Computed values

crystal & symmetry & functional & V/N [Å³ per atom] & expt. \\
\hline
BaIrO3 & P63mc & rVV10 & 15.3 & BaIrO3 (Pm-3m): volume = 13.79 Å³/atom (diffraction) \\
In$_4$AlP$_2$Sb$_3$ & #44 & MACE-MPA-0 (machine-learned potential) & 30.5 & - \\
ScRu$_2$CoGa$_4$ & #166 & DFT (PBEsol) & 13.9 & - \\
V$_3$MoMn$_4$ & #47 & DFT (PBEsol) & 11.9 & - \\
Sr$_3$PtAl$_2$InSn$_2$ & #38 & DFT (PBEsol) & 25.1 & - \\
Y$_2$Ni$_4$AlGe$_3$ & #115 & DFT (r2SCAN) & 15.7 & - \\
RbO$_4$Br & #62 & DFT (PBEsol) & 18.3 & - \\
Si3GeS4 & Cm & r²SCAN+D3(BJ) & 22.5 & - \\
Bi$_2$Sb$_6$Te$_9$S$_3$ & #6 & MACE-MPA-0 (machine-learned potential) & 35.9 & - \\
Ni6Au2SnPb11 & Pm & DFT (r2SCAN) & 22.3 & - \\
Nb2C & P-3m1 & DFT (PBEsol) & 13.8 & - \\
Ti$_2$GeWC$_4$ & #8 & DFT (r2SCAN) & 12.8 & - \\
SrNiCuSi & #187 & DFT (r2SCAN) & 18.9 & - \\
Cu$_3$HgCo$_4$S$_8$ & #166 & DFT (PBEsol) & 16.0 & - \\
Zr2SeTe3 & Pm & rVV10 & 30.2 & - \\
TaW & #227 & r²SCAN+SOC & 16.8 & - \\
LaCoGeN & #129 & DFT (r2SCAN) & 15.8 & - \\
GdLuNi$_4$Al$_{10}$ & #12 & SevenNet-l3i5 (machine-learned potential) & 16.3 & - \\
SrTa$_2$O$_6$ & #12 & DFT (r2SCAN) & 14.8 & SrTa2O6 (Pnma): volume = 13.12 Å³/atom (diffraction) \\
Zn$_2$GaPN$_4$ & #82 & PET-MAD-S 1.6 (machine-learned potential) & 10.6 & - \\
Sc$_4$AsTe$_4$ & #12 & DFT (r2SCAN) & 26.6 & - \\
Y$_2$CF$_2$ & #164 & DFT (PBEsol) & 14.4 & - \\
Sc$_2$Co$_4$MgZn & #38 & DFT (PBEsol) & 13.2 & - \\
KNaSr2Br6 & R3 & PBEsol+D3 & 33.9 & - \\